Computed values

trigonal Al₂W₃Ti₃C₄ (P3m1); PBE; calculated density 8.951 g/cm³; average nearest-neighbor distance ⟨dNN⟩ 2.233 Å; unit cell dimension a 3.018 Å; lattice constant c 18.75 Å; average nearest-neighbor distance at the 3-coordinate W site 2.124 Å
monoclinic InTeI (P2₁/c); PBE+D4 (remark: doubtful: it includes the strain energy of another functional's geometry); formation energy from the elements -0.5 eV atom⁻¹
NaBiTi2O6 (P4mm); GW (G0W0@PBE); calculated band-gap energy 4.0 eV [experiment: NaBiTi2O6 (alloy, R3c): band gap 3.26 eV (diffuse reflectance)]
orthorhombic Hf₂Pb₂N₃F₃ (Pmmm); PBE; formation energy from the elements -1.5 eV atom⁻¹
willemite-II Si₃N₄, ε_[111] = +2%, uniaxial; PBEsol; calculated band-gap energy 3.8 eV [experiment: unstrained Si3N4 (amorphous): band gap 5.0 eV (stoichiometric)]
α-AlF₃, ε_biax = +3% in the (0001) plane; PBEsol; ε∞ (isotropic average) 1.927; directionally averaged long-wavelength refractive index 1.388; refractive index difference ne − no -0.004; lowest optical phonon frequency at Γ (imaginary shown as negative) 24.03 1/cm [experiment: unstrained AlF3 (R-3c): refractive index 1.38 (average index)]
trigonal GaInNSb (P3m1); r2SCAN+rVV10; calculated band-gap energy 0.0 eV
ZrPI, sheet; r2SCAN (remark: doubtful); electron affinity 4.8 eV